First-principles data

compound	symmetry	system	method	remark	theoretical bandgap energy [eV]	lab value
tetragonal Mg2HgZnS4	I-42m, No. 121	-	hybrid DFT (HSE06)	-	2.8	-
trigonal ordered Ga0.625Al0.375Sb	P3m1, No. 156	-	DSH	-	1.0	-
Ta2CrCo	Fm-3m	-	PBEsol+DMFT	-	0.0	-
hexagonal SrPt6B2	P6/mmm, No. 191	-	HSE12s	-	0.0	-
GaSb	-	under 4.5 GPa pressure	B3PW91	-	1.5	GaSb (sphalerite, F-43m) at ambient pressure: band gap 0.72 eV (at Γ)
orthorhombic W6MoRh	Cmmm, No. 65	-	r2SCAN+SOC	-	0.0	-
monoclinic HfTiMo2Si4	Pm, No. 6	-	TM	-	0.0	-
Ca2ScAgO4	P4/mmm	-	DFT-LDA	-	2.2	-
monoclinic KSbO2	C2/c, No. 15	-	DFT (r2SCAN)	-	2.3	-
triclinic Rb2LuGaBrCl5	P1, No. 1	-	hybrid DFT (HSE06)	-	4.8	-
rhombohedral AlGeSe	R-3m, No. 166	-	r2SCAN0	-	2.4	-
tetragonal Mn4RhAu3	I4/mmm, No. 139	-	PBEsol+DMFT	not the ground state	0.0	-
orthorhombic AuF2	Cmce, No. 64	uniaxial strain ∥ [001]: +2%	HSE06+D3(BJ)	-	0.0	-
Hf2GeN4	P-3m1	-	evGW0@r2SCAN	-	1.3	-
hexagonal ZrNbSiC	P-6m2, No. 187	-	hybrid DFT (HSE06)	-	0.0	-
orthorhombic CoGe2	Cmce, No. 64	shear strain of +1.8% between the [001] and [100] directions	AM05	-	0.0	unstrained CoGe2 (phase not stated): band gap 0 eV (metallic, no gap)
tetragonal BaMgGe	P4/nmm, No. 129	-	hybrid DFT (HSE06)	-	0.0	-
rhombohedral CoPdO2	R-3m, No. 166	with the lattice vectors of RhPdO2	hybrid DFT (HSE06)	-	0.0	unstrained CoPdO2 (delafossite, R-3m): band gap 0 eV (metallic, no gap)
cubic TaNiCu4	F-43m, No. 216	-	optB88-vdW	-	0.0	-
La2NiCuC	P4/mmm	-	DFT (r2SCAN)	-	0.0	-
ScInGa2N4	I-4	on the lattice of YInGa2N4	DD-r2SCANH	-	3.0	-
Ti7TaC4	R3m	-	hybrid DFT (HSE06)	-	0.0	-
Zr2CrN	P-3m1	-	hybrid DFT (HSE06)	-	0.0	-
cubic Mn	Fm-3m, No. 225	-	N12-SX	-	0.0	Mn (phase not stated): band gap 0 eV (a metal, no gap)